Computed values

Crystal; Symmetry; Theory; Result; experiment
Cu2NiO4; Pmma; r²SCAN; volume 9.8 Å^3/atom; -
BiSc2Se3I3; P2_1/m; r2SCAN+rVV10; magnetic moment 0.00 Bohr magnetons per atom; -
Ruddlesden-Popper Sr3Cr2O7; I4/mmm; GGA-PBE; "calculated density 5.36 g/cm3; signed distance to the hull of all other phases (positive above) 8 meV/atom; cohesive energy per atom 5.38 eV per atom; total density of states (TDOS) at E_F 0.54 per eV per atom"; -
NiPt3O6; Cmmm; r²SCAN; calculated energy gap 0.29 eV; -
Sc5MnSi4; C2/m; GGA-PBE; formation energy from the elements -0.69 eV per atom; -
TaNF; P2_1/c; r²SCAN; volume 12.4 Å^3/atom; -
HfRe2; Fd-3m; r²SCAN; formation energy from the elements -0.39 eV per atom; -
LiLuO2; Pca21; r²SCAN; "calculated density 7.95 g/cm3; cohesive energy per atom 5.96 eV per atom"; -
cesium hexafluorohafnate; Fm-3m; r²SCAN; volume 21.8 Å^3/atom; Cs2HfF6 (P-3m1): volume = 19.65 Å³/atom (diffraction)
cubic SrTaO3; -; GGA-PBEsol; "calculated density 8.11 g/cm3; total density of states (TDOS) at E_F 0.22 per eV per atom"; -
Mn2F5; P-1; r2SCAN+U+rVV10; "calculated density 3.71 g/cm3; signed distance to the hull of all other phases (positive above) 1 meV/atom"; Mn2F5 (phase not stated): density = 3.86 g/cm³ (powder, directly measured, not X-ray)
Tl2S; P-3; r2SCAN+rVV10; magnetic moment 0.00 Bohr magnetons per atom; -
lithium scandium tungstate; P2; r²SCAN; formation energy from the elements -2.71 eV per atom; -
SrFe4Al8; I4/mmm; r²SCAN; "calculated density 4.39 g/cm3; cohesive energy per atom 4.03 eV per atom; total density of states (TDOS) at E_F 0.481 per eV per atom"; -
tin(II) bromide; Pbcn; r2SCAN+rVV10; calculated energy gap 2.24 eV; SnBr2 (Pnma): band gap = 3.4 eV (powder, 300 K, diffuse reflectance)
Ti3Fe3Si2B; P-62m; r²SCAN; "calculated density 5.75 g/cm3; signed distance to the hull of all other phases (positive above) 56 meV/atom; cohesive energy per atom 5.46 eV per atom; total density of states (TDOS) at E_F 0.31 per eV per atom"; -